{"compound": "Ca₈Au₂Ga", "space_group": "Cm", "method": "r²SCAN", "plasma frequency [eV]": 2.10, "rms Fermi velocity [×10⁵ m/s]": 3.10, "resistivity times mean free path [×10⁻¹⁶ Ω m²]": 36.4, "lowest plasma frequency [eV]": 2.00, "highest plasma frequency [eV]": 2.17, "resistivity times mean free path along best axis [×10⁻¹⁶ Ω m²]": 33.9}
{"compound": "K₂RuO₃(OH)₂", "space_group": "P2₁2₁2₁", "method": "r²SCAN", "volume [Å³/atom]": 14, "experiment": "volume = 14.28 Å³/atom (diffraction)"}
{"compound": "Sc₄O₅", "space_group": "I4/m", "method": "HSE", "calculated band gap [eV]": 0.0}
{"compound": "Y₂Ge₂Bi", "space_group": "P4/mbm", "method": "r²SCAN", "plasma frequency [eV]": 3.74, "rms Fermi velocity [×10⁵ m/s]": 5.31, "resistivity times mean free path [×10⁻¹⁶ Ω m²]": 20.1, "lowest plasma frequency [eV]": 3.32, "highest plasma frequency [eV]": 4.47, "resistivity times mean free path along best axis [×10⁻¹⁶ Ω m²]": 16.0}
{"compound": "Ca2MnN3", "space_group": "Cmce", "method": "HSE", "calculated least direct gap [eV]": 1.78}
{"compound": "BiInO2", "space_group": "P63/mmc", "method": "r²SCAN", "field gradient Vzz (Bi) [×10²¹ V/m²]": 91.6, "field gradient's asymmetry (Bi)": 0.00, "quadrupole coupling size (Bi) [MHz]": 935, "highest NQR line (Bi) [MHz]": 156, "field gradient Vzz (In) [×10²¹ V/m²]": 8.43, "field gradient's asymmetry (In)": 0.00}
{"compound": "C₁₃H₂₂B₂N₂Zn", "space_group": "P1̄", "method": "r²SCAN+rVV10", "elastic constant (C44) [GPa]": 2.0, "elastic constant (C55) [GPa]": 6.2, "elastic constant (C66) [GPa]": 5.1, "elastic constant (C14) [GPa]": 0.1, "elastic constant (C15) [GPa]": -0.1, "elastic constant (C16) [GPa]": -0.3}
{"compound": "stannite-type AZTS", "method": "r²SCAN", "gap slope with pressure [meV/GPa]": 23.7, "calculated gap slope with log volume [eV]": -1.46, "calculated least direct gap slope with log volume [eV]": -1.46, "hydrostatic bulk modulus [GPa]": 61.7}
{"compound": "CaFe₆Ge₆", "space_group": "Immm", "method": "r²SCAN", "formation energy [eV/atom]": -0.2}
{"compound": "C₁₃H₁₁ClCuN₃", "space_group": "Cmc2₁", "method": "r²SCAN+rVV10", "calculated least direct gap [eV]": 1.50}
{"compound": "Ba4LaSe5", "space_group": "I4/mmm", "method": "r²SCAN+rVV10", "field gradient Vzz (La) [×10²¹ V/m²]": -8.28, "field gradient's asymmetry (La)": 0.00, "quadrupole coupling size (La) [MHz]": 41.3, "highest NQR line (La) [MHz]": 8.84}
{"compound": "PrVGe₃", "space_group": "P6₃/mmc", "method": "r²SCAN", "bulk modulus [GPa]": 93}
{"compound": "Y₃Rh₂Ir", "space_group": "P3̄m1", "method": "r²SCAN", "shear modulus [GPa]": 37.1, "Young's modulus [GPa]": 101, "Poisson ratio": 0.36, "density [g/cm³]": 9.24, "hydrostatic bulk modulus [GPa]": 124, "universal anisotropy index": 0.21}
{"compound": "Sc₂NS", "space_group": "R3̄m", "method": "r²SCAN", "shear modulus [GPa]": 105, "Young's modulus [GPa]": 255, "Poisson ratio": 0.21, "density [g/cm³]": 3.94, "hydrostatic bulk modulus [GPa]": 147, "universal anisotropy index": 0.08}
{"compound": "Mn₄Nb₂O₉", "space_group": "P3̄c1", "method": "r²SCAN+U", "electron effective mass [m_e]": 2.00}
{"compound": "V3O3(PO4)", "space_group": "R3m", "method": "r²SCAN+U", "bulk modulus [GPa]": 157}
{"compound": "RaTc₂P₂", "space_group": "I4/mmm", "method": "r²SCAN", "field gradient Vzz (P) [×10²¹ V/m²]": -0.44, "field gradient's asymmetry (P)": 0.00}
{"compound": "CaNi₉Si₂", "space_group": "I4₁/amd", "method": "r²SCAN", "colour CIELAB (L*)": 84, "colour CIELAB (a*)": 0.00, "colour CIELAB (b*)": 1, "colour CIELAB (C*)": 1}
{"compound": "Fe₃Cr₂P₆TeO₂₄", "space_group": "R3", "method": "r²SCAN+U", "sizes of spin moments (with spin-orbit coupling, Cr) [μB]": 2.48}
{"compound": "CrNi9Sb2", "space_group": "P4/mmm", "method": "r²SCAN", "nearest neighbours (Cr–Ni) [Å]": 2.49, "nearest neighbours (Ni–Ni) [Å]": 2.49, "nearest neighbours (Ni–Sb) [Å]": 2.58}
{"compound": "Sc₃Co₂Ru", "space_group": "P4/mmm", "method": "r²SCAN", "electrons per atom (filled shells, Sc 3d)": 1.9, "band centre from the Fermi level (filled shells, Sc 3d) [eV]": -1.71, "electrons per atom (filled shells, Co 3d)": 7.9, "band centre from the Fermi level (filled shells, Co 3d) [eV]": -1.58, "electrons per atom (filled shells, Ru 4d)": 7.6, "band centre from the Fermi level (filled shells, Ru 4d) [eV]": -1.78}
{"compound": "Pd₂AgGe₄", "space_group": "R3̄m", "method": "r²SCAN", "electrons per atom (filled shells, Pd 4d)": 9.2, "band centre from the Fermi level (filled shells, Pd 4d) [eV]": -4.09, "electrons per atom (filled shells, Ag 4d)": 9.7, "band centre from the Fermi level (filled shells, Ag 4d) [eV]": -5.11, "electrons per atom (filled shells, Ge 4s)": 1.6, "band centre from the Fermi level (filled shells, Ge 4s) [eV]": -8.41}
{"compound": "Sr2Pd5Ga3", "space_group": "Ibam", "method": "r²SCAN", "reflectance (450 nm) [%]": 48, "reflectance (550 nm) [%]": 60, "reflectance (633 nm) [%]": 66, "reflectance (650 nm) [%]": 66}
{"compound": "Rb₂UO₂Cl₄·2H₂O", "space_group": "P1̄", "method": "r²SCAN", "elastic constant (C11) [GPa]": 23.6, "elastic constant (C12) [GPa]": 8.0, "elastic constant (C13) [GPa]": 13.6, "elastic constant (C22) [GPa]": 23.2, "elastic constant (C23) [GPa]": 12.6, "elastic constant (C33) [GPa]": 24.6}
{"compound": "Y₆In₅Ga", "space_group": "Cmmm", "method": "r²SCAN", "elastic constant (C44) [GPa]": 48.4, "elastic constant (C55) [GPa]": 48.1, "elastic constant (C66) [GPa]": 7.6}
{"compound": "Rb₂MnSe₂S", "space_group": "P1̄", "method": "r²SCAN+rVV10", "formation energy [eV/atom]": -1.1}
{"compound": "ZrPTe", "space_group": "Immm", "method": "r²SCAN", "elastic constant (C11) [GPa]": 157, "elastic constant (C12) [GPa]": 29.0, "elastic constant (C13) [GPa]": 60.1, "elastic constant (C22) [GPa]": 110, "elastic constant (C23) [GPa]": 50.2, "elastic constant (C33) [GPa]": 138}
{"compound": "orthorhombic dicobalt silicide", "method": "r²SCAN", "absorption of a small sphere in water (400 to 700 nm) [μm²/μm³]": 17, "absorption of a small sphere in water (700 to 1350 nm) [μm²/μm³]": 4.7}
{"compound": "Cr₃(PO₄)₄", "space_group": "Cccm", "method": "r²SCAN+U+rVV10", "mean Bader charge (Cr) [e]": 2.09, "mean Bader charge (P) [e]": 3.87, "mean Bader charge (O) [e]": -1.36}
{"compound": "CsRbMoO₄", "space_group": "P2₁/m", "method": "r²SCAN", "electron mass (along b) [m_e]": 4.7, "electron mass (at 17° from the normal to the bc plane) [m_e]": 6.9, "electron mass (at 17° from c) [m_e]": 9.8}
{"compound": "PtGa2Br8", "space_group": "C2/m", "method": "r²SCAN+rVV10", "energy above hull [meV/atom]": 15, "cohesive energy [eV/atom]": 2.91, "density [g/cm³]": 4.72, "formation energy with spin-orbit coupling [eV/atom]": -0.718}
{"compound": "HgHfSe2", "space_group": "R-3m", "method": "r²SCAN+rVV10", "electrons per atom (filled shells, Hg 5d)": 10, "band centre from the valence band top (filled shells, Hg 5d) [eV]": -4.91, "electrons per atom (filled shells, Hf 5d)": 2.7, "electrons per atom (filled shells, Se 4p)": 4.5, "band centre from the valence band top (filled shells, Se 4p) [eV]": -2.84}